DFT results

BEEF-vdW predicts that Cu4CaP2 (space group R-3m) has a DOS within ~0.4 eV of E_F of 0.186 states/eV per atom.

optB88-vdW gives La2AuIn8 (space group P4/mmm) a DOS within ~0.4 eV of E_F of 0.440 states/eV per atom.

r2SCAN+D3(BJ)+SOC gives Sb2SSe2 (space group Cm) a volume per atom of 26.1 Å³ per atom.

PBEsol+DMFT predicts that a neutral vacant gold site (VAu) (site 2 of 2) in GaAu2Mn (space group Pmmm) (periodic cell with 32 atoms) has a largest long-lived d-shell local moment in the paramagnetic state of 3.788 Bohr magnetons and a maximum instantaneous local moment of a d shell of 3.881 Bohr magnetons.

DFT (LDA) gives Al2O3(10-10) surface (space group P63/mmc) (5.2 Å thick film) an E_vac − E_VBM of 6.82 eV.

DFT-r2SCAN gives PdCaBN(100) surface (space group P4/nmm) (16.8 Å thick film) an average nearest-neighbour interatomic distance of 1.832 Å, a separation of the film's two opposite outermost atomic planes of 15.12 Å and a minimum distance between any two atoms of 1.328 Å.

HISS predicts that Sn2IrEu (space group Cmcm) has a DOS within ~0.2 eV of E_F of 0.291 states/eV per atom, an electron spin polarization in an energy window around E_F of -5.20 % and a max. atomic spin moment m_s of 6.953 Bohr magnetons.

DFT-HSE06 predicts that CrVTaC2(11-20) surface (space group R3m) (8.9 Å thick film) has a net spin moment of 0.41 μB per atom.

DFT-r2SCAN gives neutral calcium on the copper site (CaCu) (4-fold site) in ZnCu3Ca2Ge4 (space group P-4m2) (30-atom supercell, referenced to the pure elements) a defect formation energy of 0.80 eV.

r2SCAN+SOC gives a substitutional tantalum dopant (TaCr) (14-fold site) in Cr (space group Pm-3n) (1 out of 32) a DOS within ~0.4 eV of E_F of 0.706 states/eV per atom.

HSEsol predicts that the (110) surface of Mg2SeTe (space group P4/mmm) (17.1 Å film) has a theoretical smallest direct gap of 1.681 eV.

DFT-HSE06 predicts that neutral nitrogen at an interstitial site (N_i) in SnSc8Sb5 (space group I-4) (periodic cell with 28 atoms) has a DOS within ~0.4 eV of E_F of 0.694 states/eV per atom.

DFT-r2SCAN gives Cu2La2Mg(101) surface (space group P4/mbm) (3.5 Å thick film) a DOS within ~0.2 eV of E_F of 1.354 states/eV per atom.

DFT-r2SCAN predicts that a vanadium atom occupying a tungsten lattice site (site 3 of 3) in W3Ti5C4 (space group R3m) (1 out of 12) has a DOS within ~0.4 eV of E_F of 0.664 states/eV per atom.

DFT-PBEsol gives SrI2-type EuI2(010) surface (14.8 Å thick film) a CBM depth below vacuum of 3.29 eV.

rVV10 predicts that MoTaS4 (space group Pmma) has a volume per atom of 19.3 Å³ per atom.

optPBE-vdW predicts that Co (space group P6/mmm) has a net spin moment of 1.62 μB per atom. Experiment gives Co (P63/mmc) a saturation moment per atom of 1.72 μB (single crystal, Magnetization curves down to 2.4 K).

DFT-HSE06 predicts that Pd2SrSb(100) surface (space group Pnma) (11.6 Å thick film) has a DOS within ~0.2 eV of E_F of 0.447 states/eV per atom.

DFT-PBEsol gives FeTa3Zr2 (space group R-3m) a volume per atom of 18.1 Å³ per atom.

DFT-HSE06 predicts that a lead atom occupying an antimony lattice site (PbSb) (site 2 of 3) in Pd3YBa2Sb4 (space group C222) (1 out of 12) has a ΔE_sub of 0.58 eV.

BEEF-vdW gives a silver atom occupying a palladium lattice site (AgPd) in PdZrAs (space group P63/mmc) (1 out of 12) a theoretical E_LUMO − E_HOMO of 0.000 eV.

HSE12 predicts that a neutral vacant hafnium site (VHf) in ZrHfSbAs (space group P-6m2) (periodic cell with 32 atoms) has a DOS within ~0.4 eV of E_F of 0.331 states/eV per atom.

DFT-r2SCAN gives a neutral vacant indium site (VIn) in SnInI3 (space group R-3) (periodic cell with 30 atoms) an avg. 1NN radial relaxation around the defect (+ outward, − inward) of 0.043 Å and a max. displacement of host atoms of 0.234 Å.

DFT-r2SCAN gives the (11-20) surface of LuScO2 (space group R-3m) (5.2 Å film) an average nearest-neighbour interatomic distance of 2.044 Å, a separation of the film's two opposite outermost atomic planes of 3.322 Å and a minimum distance between any two atoms of 1.983 Å.

DFT-r2SCAN predicts that SnPb3SSe3(010) surface (space group Cm) (8.5 Å thick film) has a theoretical smallest direct gap of 1.456 eV.

DD-r2SCANH gives a neutral vacant rhenium site (VRe) in ReKO4 (space group I41/a) (periodic cell with 24 atoms) (remark: doubtful) a theoretical largest gap near E_F of 3.067 eV.

DFT-r2SCAN gives a neutral vacant indium site (VIn) in a sheet of InSbSSe2 (35-atom supercell, referenced to the pure elements) (remark: doubtful: the cells may differ in a second way, such as a distortion that only some of them made, so their differences needn't come from the stated change) a defect formation energy of 3.69 eV.

r2SCAN+D3(BJ) gives PtS2Cl2 (space group C2/m) (remark: doubtful) a hole eff. mass (directional harmonic avg.) of 0.653 m_0.

DFT-PBEsol predicts that a neutral Se vacancy (next to 3 Cd and 1 Hg) in CdHgSSe (space group Cm) (32-atom cell) has an avg. 1NN radial relaxation around the defect (+ outward, − inward) of -0.270 Å and a max. displacement of host atoms of 1.212 Å.

DFT-PBEsol gives Nb3WPt2Al6 (space group R3m) a DOS within ~0.4 eV of E_F of 0.406 states/eV per atom, a G_H of 119.8 GPa, a Hill-averaged Young's modulus of 296.2 GPa, an ω_max(Γ) of the simulation cell of 560.7 1/cm, a formation energy referenced to the R-3m phases of W2PtAl3 and Nb2PtAl3 of -16.74 meV per atom and a ν_H of 0.236.

DFT-HSE06 gives a neutral O interstitial in BaCuAs (space group P213) (24-atom cell) a theoretical largest gap near E_F of 0.822 eV and a theoretical E_LUMO − E_HOMO of 0.000 eV.

DFT-PBEsol predicts that the (10-11) surface of Rh4Co (space group R-3m) (4.6 Å film) has a net spin moment of 0.50 μB per atom.